When the (11-22) surface of Al2Ti3Si2O13 (P312) is calculated with r²SCAN, the surface energy γ is 1.23 J/m2.
We ran r²SCAN on barium calcium tin oxide (Ba₄Ca₂Sn₉O₂₄) (C2/m, no. 12) and found that its magnetic moment is 0.00 μB/atom.
When Tl₂SnTeS₂ (Pnma, no. 62) is calculated with r2SCAN+rVV10, the bulk modulus K is 21 GPa.
We ran DD-r2SCANH on calcium titanium oxide (Ca₃Ti₂O₇) (Pbcn, no. 60) and found that its excess of the smallest direct bandgap over the fundamental bandgap at the DD-r2SCANH level is 0.08 eV.
When palmierite-type barium phosphate is calculated with r²SCAN, the bulk modulus K is 80 GPa.
When lutetium bismuth molybdenum oxide (Lu₃BiMo₂O₁₂) (P1̄, no. 2) is calculated with r2SCAN+U, the heat of formation is -2.80 eV per atom.
When Sc₂O₂Se (P3̄m1, no. 164) is calculated with r2SCAN+rVV10, the shear modulus G is 79 GPa and the elastic modulus is 199 GPa.
Measurements on MnS (Fm-3m) find a static permittivity of 20 (powder, analysis of reststrahlen reflectance). We ran r2SCAN+rVV10, with HSE06's ε∞ on rock-salt manganese sulfide and found that its static k value is 21.3.
We ran r2SCAN+rVV10 on platinum telluride (Pt₃Te₄) (R3m, no. 160) and found that its crystal density is 10.57 g/cm³, its E_compound − E_competing phases is 22 meV/atom, its atomization energy per atom is 4.44 eV per atom and its N(EF) is 0.33 per eV per atom.
When C₁₂H₁₄BN (P1, no. 1) is calculated with G0W0 with the Bethe-Salpeter equation (from r2SCAN), the calculated Eg^opt (G0W0+BSE) is 2.43 eV, the lowest direct exciton energy (G0W0+BSE) is 2.44 eV and the calculated exciton binding energy included in the optical gap is 1.03 eV.
We ran r2SCANh on GaSi4As (P212121) and found that its static k value is 11.3.
We ran r²SCAN on Ba₄Ca₂LaAgHf₈O₂₄ (Pm, no. 6) and found that its cell volume per atom is 13.9 Å³ per atom.
We ran r²SCAN on palladium hydride (Pd₈H₇) (Fm3̄m, no. 225) and found that its magnetic moment is 0.00 μB/atom.
We ran r²SCAN on Ti₁₀O₁₃N₃ (Cm, no. 8) and found that its energy width ΔE of the transparent range above the lowest plasmon resonance is 0.00 eV, its width of the energy window where the principal components of Re ε differ in sign is 0.44 eV, its chroma C* is 19, its lightness L* is 40, its CIE a* is 17 and its CIE b* is -7.
We ran r2SCAN+rVV10 on cesium thallium indium antimonide (Cs₂TlInSb₂) (P1̄, no. 2) (temperature: 300) and found that its c-axis phonon thermal conductivity κph at T = 300 K (Boltzmann transport equation, r²SCAN meta-GGA) is 0.63 W m⁻¹ K⁻¹.
When yttrium copper telluride (YCuTe₂) (P3m1, no. 156) (temperature: 900, bands: hse06, doping: 19) is calculated with r2SCAN's bands fitted to HSE06's (without spin-orbit coupling), the HSE06 band gap of the band structure used (negative for band overlap) is 1.30 eV.